Task: estimate the r2SCAN+D4 result for Y2Cu2O2(OH)SeS in R-3m.
Answer: formation energy -2.08 eV per atom

Task: estimate the r2SCAN meta-GGA result for CePd4Al8 in I4/mmm.
Answer: formation energy -0.73 eV per atom

Task: estimate the r2SCAN+rVV10 result for ε-InSe in P-6m2.
Answer: formation energy -0.65 eV per atom
Measurements on InSe (phase not stated) find a formation enthalpy of -0.611 eV/atom (298 K, combustion calorimetry).

Q: What does r2SCAN meta-GGA give for YAgO2 in P63/mmc?
A: The formation energy is -2.48 eV per atom.

Q: What does r2SCAN meta-GGA give for o'-phosphoric anhydride?
A: The formation energy is -2.12 eV per atom.
As measured, P4O10 (phase not stated) has a formation enthalpy of -713.2 kcal/mol, or -2.209 eV/atom (298 K, relative to white phosphorus).

Task: estimate the r2SCAN+U+rVV10 result for Li2CoO2 in P-3m1.
Answer: formation energy -1.70 eV per atom

Q: What does r2SCAN meta-GGA give for CuAl7Ta16O48 in Cmmm?
A: The formation energy is -3.01 eV per atom.

Q: What does HSEsol give for Mg13ZnGe14Sb27P in P1?
A: The formation energy is -0.10 eV per atom.

Task: estimate the r2SCAN+rVV10 result for NbSe3Br in P-1.
Answer: formation energy -0.74 eV per atom

Task: estimate the r2SCAN+rVV10 result for ordered W0.5Mo0.5Se2 in Ama2.
Answer: formation energy -0.66 eV per atom

Task: estimate the r2SCAN meta-GGA result for wurtzite zinc monosulfide.
Answer: formation energy -0.98 eV per atom
Experimentally, ZnS (F-43m) has a formation enthalpy of -206 kJ/mol, or -1.07 eV/atom (298 K, thermochemical tables).

Q: What does r2SCAN meta-GGA give for Be2B2O5 in C2/c?
A: The formation energy is -2.70 eV per atom.

Task: estimate the r2SCAN meta-GGA result for LiTaB3 in P6/mmm.
Answer: formation energy -0.56 eV per atom

Q: What does r2SCAN meta-GGA give for TiWCrCo3SnGe2 in Pmn21?
A: The formation energy is -0.14 eV per atom.

Q: What does r2SCAN meta-GGA give for Na23Ag(CN2)12 in Cm?
A: The formation energy is -0.54 eV per atom.

Q: What does r2SCAN meta-GGA give for C-type neodymium sesquioxide?
A: The formation energy is -3.62 eV per atom.
Experimentally, Nd2O3 (P-3m1) has a formation enthalpy of -1808 kJ/mol (powder, 298 K, solution calorimetry).

Q: What does HSE06 hybrid DFT give for ZnGeMoO6 in P-421m?
A: The formation energy is -1.64 eV per atom.

Q: What does r2SCAN meta-GGA give for CsZr3N4 in R-3m?
A: The formation energy is -1.53 eV per atom.

Task: estimate the r2SCAN meta-GGA result for RbCu2VSeS3 in Ama2.
Answer: formation energy -0.95 eV per atom

Q: What does r2SCAN+rVV10 give for LaGe2 in P6/mmm?
A: The formation energy is -0.73 eV per atom.

Task: estimate the HSE06+D3 result for aurous iodide (AuI) in P3221.
Answer: formation energy 0.05 eV per atom
As measured, AuI (P42/ncm) has a formation enthalpy of 0 eV/atom (298 K).

Q: What does r2SCAN meta-GGA give for PbSn2O4 in P42/mbc?
A: The formation energy is -1.18 eV per atom.

Task: estimate the r2SCAN meta-GGA result for KHf4Ta5C8Sb2 in R-3m.
Answer: formation energy -0.74 eV per atom

Task: estimate the r2SCAN meta-GGA result for Sr2DySbO6 in P21/c.
Answer: formation energy -2.95 eV per atom

Task: estimate the r2SCANh result for Ag16InB15O32 in P1.
Answer: formation energy -1.59 eV per atom

Task: estimate the r2SCAN meta-GGA result for GdMgAlO4 in Pmc21.
Answer: formation energy -3.27 eV per atom

Q: What does r2SCAN meta-GGA give for Ti5As4 in P63/mcm?
A: The formation energy is -0.92 eV per atom.

Q: What does r2SCAN meta-GGA give for pyrochlore Ho2Hf2O7?
A: The formation energy is -3.85 eV per atom.

Q: What does r2SCAN+rVV10 give for Cs2Sb3As3Te in P-1?
A: The formation energy is -0.33 eV per atom.

Q: What does r2SCAN meta-GGA give for Sc6Cu17Al7 in Fm-3m?
A: The formation energy is -0.38 eV per atom.

Task: estimate the r2SCAN meta-GGA result for Ti2ZnSb3 in C2/m.
Answer: formation energy -0.38 eV per atom

Task: estimate the r2SCAN+U result for CuIrO2 in P63/mmc.
Answer: formation energy -0.65 eV per atom